PBEsol gives hexagonal calcium dihydride (initial symmetry P63/mmc) a formation enthalpy of -0.58 eV/atom. Measurements on CaH2 (Pnma) find a formation enthalpy of -181.5 kJ/mol, or -0.627 eV/atom (single crystal, 298 K).

r2SCAN gives La2MgSiO6 (space group R-3) (remark: without LO-TO splitting) a highest Γ-point phonon frequency of 772 cm^-1.

PBEsol gives Ag5BiF8 (space group C2/m) a softest optical mode frequency at q = 0 (negative if unstable) of -31.44 cm^-1, a mean high-frequency relative permittivity of 3.854 and a directionally averaged long-wavelength refractive index of 1.963.

PET-OMat-S (machine-learned potential) predicts that PbMn (space group P213) (remark: without LO-TO splitting) has a highest Γ-point phonon frequency of 150 cm^-1.

LDA predicts that Ca2MgBiAs (space group Cmc21) has a conduction-band effective mass of 0.31 m₀.

PBEsol predicts that TiSc2C2 (space group C2/c) has a formation enthalpy of -0.63 eV/atom.

PET-OMat-S (machine-learned potential) gives CoFe2Pt6Zr3 (space group C2/m) (remark: without LO-TO splitting) a highest Γ-point phonon frequency of 218 cm^-1.

rVV10 gives TiHf2S2Se4 (space group C2) a calculated band gap E_g of 0.16 eV.

HSE06 predicts that RbAsSe3 (space group Immm) has a calculated band gap E_g of 1.44 eV.

r2SCAN+SOC gives GaNi6Hf (space group P4/mmm) a DOS within ~0.2 eV of E_F of 0.741 states/eV per atom.

LDA predicts that RbCs3S2 (space group P-4m2) (pressurized to 0.5 GPa) has an atomic volume of 38.3 Å3/atom.

HSE06 predicts that Lu2Sr3O5Te (space group P4/mmm) (lattice fixed to that of Sr3Sc2O5Te) has a mean NN distance of 2.358 angstrom and a ⟨d_NN⟩ (Lu site, 5-fold coordination) of 2.085 angstrom.

PBEsol+D3(BJ) gives CuSrAsF (space group P4/nmm) a DOS within ~0.2 eV of E_F of 0.379 states/eV per atom.

PBEsol gives MoTaN (space group P4/nmm) an atomic volume of 12.1 Å3/atom. In the lab, it shows a volume of 12.34 Å³/atom (diffraction).

HSE06+D3(BJ) predicts that NbTaF8 (space group Cmmm) has a bulk modulus of 44 GPa.

PBEsol gives SnPtLa (space group P-6m2) (-3.6% equibiaxial strain in (11-20), other strain components zero) a softest optical mode frequency at q = 0 (negative if unstable) of 85.36 cm^-1.

r2SCAN predicts that LaIr5Al2 (space group I4/mmm) has an atomic volume of 15.6 Å3/atom.

HSE06 predicts that NiTiAs (space group P63/mmc) has an atomic volume of 13.5 Å3/atom.

HSE06 predicts that NbRb2SeBr3Cl2 (space group Fmm2) has an atomic volume of 33.2 Å3/atom.

r2SCAN predicts that SnCaN2 (space group I-42d) has a low-frequency dielectric constant of 13.3.

HSE06 predicts that NiAu (space group Pm-3m) has a calculated band gap E_g of 0.00 eV.

PBEsol gives IrRuTiCd (space group Imm2) an atomic volume of 15.1 Å3/atom.

MACE-MPA-0 (machine-learned potential) predicts that Ga2ScYN4 (space group P4mm) has a formation enthalpy of -0.86 eV/atom.

LDA gives InZn2Y3 (space group P4/mmm) (remark: without LO-TO splitting) a highest Γ-point phonon frequency of 159 cm^-1.

r2SCAN gives Ga2Au2Te3Se (space group C2) an atomic volume of 28.7 Å3/atom.

HSE06+BSE predicts that BiInO3 (bismuth indate) (space group Pna21) ((010)-plane biaxial strain: +1%) has a n_BSE(589 nm) of 2.553.

PBEsol predicts that SnCuNb (space group P63/mmc) has a formation enthalpy of -0.04 eV/atom.

r2SCAN predicts that LuYSi2O7 (space group C2) has an atomic volume of 12.8 Å3/atom.

MACE-MPA-0 (machine-learned potential) gives BeCd4S5 (space group I-4) (at 1 GPa) an atomic volume of 22.8 Å3/atom.

LDA predicts that MoNaCl6 (space group R-3) (+3% [0001] uniaxial strain) has a DOS within ~0.2 eV of E_F of 0.734 states/eV per atom, a spin polarization around the Fermi energy of 92.78 %, a highest spin magnetic moment among all atomic sites of 0.809 μ_B, an energy relative to the unstrained structure of 2.198 meV per atom and a uniaxial normal stress (compression negative) of 0.930 GPa.

PBEsol gives ZnCaSr2 (space group P4mm) a room-temperature resistivity of 26.6 μΩ·cm.

rVV10 predicts that Mo2Ta2S7Se (space group P3m1) has a formation enthalpy of -0.86 eV/atom.